Calculated properties

According to r2SCAN+SOC, ordered Nb0.5Ta0.5B (#26) has a mean density of states in a window of roughly ±0.2 eV centred on EF of 0.192 states/eV per atom.
At the HSE06 level, Co4AsP3SeS3 (#146) shows a ρ_calc of 5.844 g/cc, a mean nearest-neighbour (NN) spacing of 2.219 Å, a cell parameter a of 7.777 Å, a lattice parameter c of 9.418 Å, an average distance d_avg from P to the 4 nearest atoms of 2.249 Å and an average distance d_avg from As to the 4 nearest atoms of 2.291 Å.
At the HSE06 level, Ta2Mn3Si (#166) shows a calculated band gap Eg of 0.00 eV.
According to HSEsol, Heusler TiRu2Sn (Fm-3m) has a calculated minimum direct band gap of 0.701 eV.
At the SCAN+rVV10 level, Mg3N2 (#194) (ε_biax = +3% in the (0001) plane, all other strains zero) shows a calculated band gap Eg of 1.70 eV. In experiments on unstrained Mg3N2 (Ia-3), the band gap is 2.8 eV.
According to r2SCAN0, wurtzite InP (P63mc) (+0.75% uniaxial strain along [1-100]) has a calculated band gap Eg of 2.42 eV. In the lab, InP (P63mc) shows a band gap of 1.42 eV (nanostructure, 300 K, photoluminescence).
According to PBEsol, InAlN2 (P3m1) (at 4 GPa) has a lowest zone-center optical phonon frequency (negative if imaginary) of 139.0 cm-1, an orientation-averaged phonon thermal conductivity at room temperature of 98.83 W/m·K, a κph(300 K) perpendicular to the c axis of 108.5 W/m·K, a lattice thermal conductivity parallel to c (300 K) of 79.42 W/m·K and an average lattice thermal conductivity of the isotopically pure crystal at room temperature of 99.95 W/m·K.
At the PBEsol level, BaZn2AgGa (#107) shows a polycrystalline transverse sound velocity of 1.399 km/s and a θD^el of 168.6 K.
According to r²SCAN, CsRbK2OI2 (#107) has a cell parameter a of 5.427 Å, a lattice parameter c of 18.49 Å, a ρ_calc of 3.454 g/cc and a mean nearest-neighbour (NN) spacing of 2.998 Å.
At the PET-OMat-S+D3(BJ) (machine-learned potential) level, Zn2SiO4-III (Pnma) shows a lowest zone-center optical phonon frequency (negative if imaginary) of 67.11 cm-1.
At the LDA level, Pb2CdSnSe4 (#166) shows a calculated minimum direct band gap of 0.170 eV.
At the PBEsol level, ordered Ge0.5SiSn0.5C (#119) shows a mean density of states in a window of roughly ±0.2 eV centred on EF of 0.185 states/eV per atom.